| formula | space group | case | experiment | functional | remark | result |
|---|---|---|---|---|---|---|
| orthorhombic InS | - | (001) face, 5.9 Å film | - | HSE06@PBE | - | ionization potential 5.97 eV |
| orthorhombic MoGe2 | Pnma, No. 62 | - | a = 6.343, b = 3.451, c = 8.582 Å (diffraction, on the paper's own axes); MoGe2 (β, MoSi2 type, I4/mmm): density = 8.91 g/cm³ (calculated from X-ray cell) | GGA-PBEsol | - | lattice constant a 6.322 Å; lattice constant b 3.435 Å; lattice constant c 8.550 Å; density 8.630 g/cm³; mean distance to the nearest neighbour 2.577 Å; shortest distance between two atoms 2.533 Å |
| tetragonal NbH | I4/mmm, No. 139 | (001) face, 7.9 Å film | - | GGA-PBE | - | density of states within about 0.2 eV of the Fermi level 0.793 states/eV per atom |
| 6R-TaS2 | - | neutral boron in an interstitial position, 24-atom cell, S-rich | - | vdW-DF | doubtful: it includes the strain energy of another functional's geometry | defect formation energy 1.16 eV |
| trigonal CaMn2P2 | P-3m1, No. 164 | (11-20) face, 7.5 Å film | - | GGA-PBE | - | net moment 0.87 μB per atom |
| monoclinic HfSnO4 | P2/c, No. 13 | (001) face, 5.3 Å film | - | GGA-PBE | - | electron affinity 3.89 eV |
| L12 PdAu3 | Pm-3m | - | - | r²SCAN+rVV10 | doubtful | density of states within about 0.4 eV of the Fermi level 0.304 states/eV per atom |
| In2GaAs3 | I-4m2 | (100) surface, 4.2 Å film | - | GGA-PBEsol | - | ionization potential 5.06 eV |
| rhombohedral InGaSe3 | R3c, No. 161 | (11-20) face, 3.4 Å film | - | GGA-PBE | - | mean distance to the nearest neighbour 2.454 Å; distance between the film's outermost nuclei 4.122 Å; shortest distance between two atoms 2.383 Å |
| orthorhombic ordered Mg0.4Cd0.2Zn0.4Te | Imm2, No. 44 | (010) face, 8.9 Å film | - | r²SCAN | - | electron affinity 3.31 eV |
| HfZrTi6O16 | P1 | - | - | MACE-MPA-0+D3(BJ) (machine-learned potential) | - | shear modulus (Hill average) 45.95 GPa; Young's modulus (Hill average) 126.1 GPa; highest zone-centre vibration of the computed cell 821.4 cm⁻¹; energy of mixing from HfTi3O8 and ZrTi3O8 in the Cm structure 0.588 meV/atom |
| 4H-Ag | P6_3/mmc, No. 194 | - | a = 2.886, c = 10 Å (diffraction) | GGA-PBEsol | - | lattice constant a 2.853 Å; lattice constant c 9.442 Å |
| B1 PbSe | - | - | formation enthalpy = -99.26 kJ/mol, or -0.5144 eV/atom (powder, oxide-melt solution calorimetry) | GGA-PBE | doubtful: it includes the strain energy of another functional's geometry | energy of formation -0.58 eV per atom |
| trigonal Ga3NAs2 | P3m1, No. 156 | (11-20) face, 5.6 Å film | - | PET-OMAD-S (machine-learned potential) | - | surface energy 0.44 J/m² |
| tetragonal Mg3MnTe4 | P-4m2, No. 115 | - | - | LDA | - | theoretical widest gap near the Fermi level 1.281 eV; theoretical gap between filled and empty levels 1.281 eV |
| trigonal TaW3S4Se4 | P3m1, No. 156 | niobium on the tungsten site (site 3 of 3), 1 in 9 | - | PBE+D3(BJ) | doubtful | density of states within about 0.4 eV of the Fermi level 0.281 states/eV per atom |
| Mg3Br4Cl2 | - | 2D sheet | - | PW91 | doubtful: the cell and its end members may not have kept one structure | energy of mixing from MgCl2 and MgBr2 as such sheets 2.336 meV/atom |
| tetragonal Ni | I4/mmm, No. 139 | neutral nickel interstitial, under +1.5% of biaxial strain in the (001) plane, 27-atom cell | - | GGA-PBE | - | density of states within about 0.4 eV of the Fermi level 1.532 states/eV per atom; spin polarisation near the Fermi level -62.77 %; net spin moment of the cell 17.14 μB; largest spin moment on one atom 0.679 μB |
| orthorhombic Al3PAs2 | Imm2, No. 44 | neutral aluminum-site vacancy (next to 2 As and 2 P), 30-atom cell | - | GGA-PBE | - | theoretical widest gap near the Fermi level 1.365 eV; theoretical gap between filled and empty levels 0.000 eV |
| Pt2GeSi | Pmma | neutral Ge vacancy, 32-atom cell | - | r²SCAN | - | density of states within about 0.4 eV of the Fermi level 0.187 states/eV per atom |
| monoclinic ordered In0.75Ga0.25P0.5As0.5 | Cm, No. 8 | (010) face, 6.2 Å film | - | GGA-PBE | - | electron affinity 4.66 eV |
| rhombohedral FePd | R-3m, No. 166 | - | - | SevenNet-l3i5 (machine-learned potential) | - | lowest optical phonon at the zone centre (negative if imaginary) 102.6 cm⁻¹ |
| HfTiSi2 | Pmc21 | (010) surface, 10.3 Å film | - | GGA-PBE | - | density of states within about 0.2 eV of the Fermi level 0.708 states/eV per atom |
| orthorhombic LaPtInSi2 | Pmm2, No. 25 | - | - | revPBE | - | density of states within about 0.4 eV of the Fermi level 0.344 states/eV per atom |